Calculated properties

In experiments on GeSe (Pnma), the band gap is 1.26 eV (nanostructure, 4 layers, diffuse reflectance). When a two-dimensional crystal of α-GeSe (2 layers) is calculated with HSE06@PBE, the computed band gap is 1.51 eV.
We ran PBE+D3(BJ) on the NaZnP (100) surface [#129] (12.0 Å film) and found that its electron affinity is 2.90 eV.
We ran PET-OMat-S (machine-learned potential) on the neutral point defect H_i in fcc Co (27-atom cell, from the pure elements) and found that its formation energy is 0.10 eV.
We ran PBE on the point defect Cl_N (next to 4 Hf and 2 Zr) in ordered Hf0.5Zr0.5N [#2] (1 in 16) and found that its density of states within about 0.4 eV of the Fermi level is 0.335 states/eV per atom.
When the neutral point defect V_W (site 1 of 3) in W3MoS2Se6 [#6] (24-atom cell, from the pure elements) is calculated with r2SCAN+rVV10 (remark: doubtful: it includes the strain energy of another functional's geometry), the formation energy is 5.05 eV.
When the TaTiC2 (110) surface [#123] (8.8 Å film) is calculated with revPBE, the computed band gap is 0.00 eV.
When the point defect Mo_Zr in rock salt ZrN [#225] (1 in 16) is calculated with MACE-MPA-0 (machine-learned potential), the substitution energy is 2.87 eV.
When the LiAlO2 (001) surface [#92] (14.1 Å film) is calculated with PBE (remark: doubtful: it includes the strain energy of another functional's geometry), the surface energy is 1.59 J/m2.
We ran PBEsol on the (111) surface of L12 MnNi3 [Pm-3m] (6.1 Å film) and found that its net magnetic moment is 1.34 μB/atom.
When the point defect Zn_Ti in B2 RuTi [#221] (25% Zn) is calculated with LDA, the density of states within about 0.4 eV of the Fermi level is 0.603 states/eV per atom.
We ran PBEsol on the point defect In_Hg (site 1 of 2) in ordered Mg0.2Hg0.8Te [#22] (1 in 12) and found that its computed gap between filled and empty levels is 0.000 eV.
We ran PBE0@PBE on the NaBiF4 (11-20) surface [#166] (4.1 Å film) and found that its computed smallest direct gap is 6.717 eV.
When the (001) surface of rock-salt RbF [Fm-3m] (17.2 Å film) is calculated with SevenNet-0 (machine-learned potential), the surface energy is 0.15 J/m2.
We ran r2SCAN on BaSrTiNbO6 [#47] and found that its density of states within about 0.4 eV of the Fermi level is 0.223 states/eV per atom.
When Li4Ag2InBi [#160] is calculated with PBEsol, the density of states within about 0.4 eV of the Fermi level is 0.258 states/eV per atom.
We ran PBE on the TiSi (010) surface [#65] (8.4 Å film) and found that its mean distance to the nearest neighbour is 2.642 Å, its distance between the film's outermost nuclei is 6.279 Å and its shortest distance between two atoms is 2.641 Å.
When the neutral point defect V_Ge in Ge (32-atom cell) is calculated with PBE, the density of states within about 0.4 eV of the Fermi level is 0.232 states/eV per atom.
When a film with its surfaces parallel to the (001) planes of TeO2 (about 9 Å thick) is calculated with PBEsol, the electron affinity is 2.90 eV.
When the TaTiSi2 (100) surface [#65] (7.1 Å film) is calculated with revPBE (remark: doubtful: it includes the strain energy of another functional's geometry), the surface energy is 1.81 J/m2.
When a neutral Se vacancy (site 3 of 4) in W3MoSe8 [P-6m2] (36-atom cell, from the pure elements) is calculated with PBE+D3(BJ), the formation energy is 3.16 eV.
We ran PET-OMat-S (machine-learned potential) on BaSeS3 [#11] and found that its volume is 28.9 Å³/atom.
We ran rev-vdW-DF2 on a sheet of 3R-NbS2 [R3m] (2 layers) and found that its work function is 6.30 eV.
When W4CrMoN6 [P1] is calculated with PET-OMat-S (machine-learned potential), the shear modulus (Hill average) is 134.0 GPa, the Young's modulus (Hill average) is 356.1 GPa, the highest zone-centre vibration of the computed cell is 622.6 cm⁻¹, the energy of mixing from W2MoN3 and W2CrN3 in the Cm structure is -2.776 meV/atom, the Poisson's ratio (Hill average) is 0.329 and the longitudinal speed of sound in a polycrystal is 6.277 km/s.
We ran PBE+D3(BJ) on a two-dimensional crystal of ordered SnS1.5Se0.5 [#6] (2 layers) (remark: doubtful) and found that its electron affinity is 5.13 eV.